formula; space group; system; functional; result; experimental value
rhombohedral TlSeO4; No. 155; -; HSE; theoretical band gap 3.42 eV; -
tetragonal RbLi2CuS2; No. 139; -; r2SCAN+rVV10; theoretical band gap 3.01 eV; -
monoclinic MnF3; No. 15; -; r2SCAN+U; E_hull (compound itself excluded from the hull) -77 meV atom⁻¹; -
Ag2Ta4O11; C2; -; r²SCAN; theoretical band gap 2.55 eV; Ag2Ta4O11 (R-3c): band gap = 3.9 eV (powder)
triclinic Rb5TlO4; No. 2; -; r²SCAN; E_hull (compound itself excluded from the hull) 10 meV atom⁻¹; -
BaTaSe3; P63/mmc; -; HSE; theoretical band gap 0.00 eV; -
tetragonal Sc2MnCo; No. 139; -; GGA-PBE; "maximum local moment m_max 2.80 μB; Js 0.00 T; magnitude of the spin polarization at the Fermi level 0.0 %; magnetic energy difference ΔE = E_other − EFM (lowest-energy other order) -6 meV per magnetic atom"; -
tetragonal Tc2AlSi; No. 99; -; r²SCAN; mean atomic volume 13.5 Å³ per atom; -
W3Ni3C; Fd-3m; compare: mixture; PBE against the same mixture; formation energy from competing phases (GGA-PBE) 65 meV atom⁻¹; -
monoclinic BaSe2; No. 15; -; r2SCAN+rVV10; "density 4.96 g cm⁻³; E_coh per atom 4.18 eV/atom"; density = 4.94 g/cm³ (ThC2 type, X-ray diffraction)
orthorhombic CsPH2; No. 63; -; G₀W₀@r2SCAN, before the exciton; theoretical QP gap Eg (G₀W₀, no e–h interaction) 3.82 eV; -
Cu2Mg(PO4)2; P1; -; r²SCAN; mean atomic volume 10.9 Å³ per atom; -
LiB; Fd-3m; -; HSE; theoretical band gap 2.01 eV; -
orthorhombic LiBeF3; No. 72; -; HSE; net spin moment 0.00 μ_B/atom; -
triclinic Cd13Sb10; No. 1; -; r2SCAN+rVV10; net spin moment 0.00 μ_B/atom; -
TaRu3C; Pm-3m; -; r²SCAN; net spin moment 0.00 μ_B/atom; -